First-principles data

crystal & space group & system & experimental value & functional & remark & result \\
\hline
In2GeF4 & I4/mmm & - & - & r²SCAN+rVV10 & - & formation energy -1.90 eV/atom \\
Cd$_2$MgO$_3$ & P$\bar{3}$m1 & - & - & PET-OMAD-S (machine-learned potential) & - & shear modulus (Hill average) 61.13 GPa; Young's modulus (Hill average) 160.4 GPa; elastic constant C11 224.9 GPa; elastic constant C12 93.39 GPa; elastic constant C13 100.5 GPa; elastic constant C33 242.2 GPa \\
SrMgPdSn2 & F222 & - & - & r²SCAN+rVV10 & - & volume 24.7 Å³/atom \\
TlLiS & P3m1 & +2.25% shear strain between [0001] and [1-100] & - & HSEsol & - & calculated smallest direct gap 2.477 eV \\
SnLa$_2$MgO$_6$ & R$\bar{3}$ & +2.4% uniaxial strain along [0001] & unstrained SnLa2MgO6 (P21/c): highest zone-centre phonon = 668.6 cm⁻¹ (powder, Raman) & optPBE-vdW & without LO-TO splitting & highest zone-center phonon 633 cm-1 \\
Ga$_4$BAs$_5$ & I$\bar{4}$m2 & - & - & CHGNet 0.3.0 (machine-learned potential) & without LO-TO splitting & highest zone-center phonon 495 cm-1 \\
Al$_4$InSb$_2$P$_3$ & Cm & - & - & r²SCAN & - & electron effective mass 0.36 m_e \\
W$_2$MoHf$_3$N$_6$ & R32 & - & - & BEEF-vdW & - & formation energy -0.73 eV/atom \\